With r2SCAN, we obtain for Ti<sub>2</sub>Ni<sub>2</sub>Ir<sub>2</sub>ZnAl (#115) a volume of 13.4 Å³ per atom. Calculations on pyrochlore Eu<sub>2</sub>Pt<sub>2</sub>O<sub>7</sub> with r2SCAN yield a volume of 12.4 Å³ per atom. With r2SCAN, we obtain for CuPO<sub>3</sub> (#148) a volume of 15.3 Å³ per atom. With r2SCAN, we obtain for Ag<sub>2</sub>Bi<sub>2</sub>S<sub>3</sub>Cl<sub>2</sub> (#2) a volume of 24.4 Å³ per atom. Experiment gives it a volume of 23.71 Å³/atom (diffraction).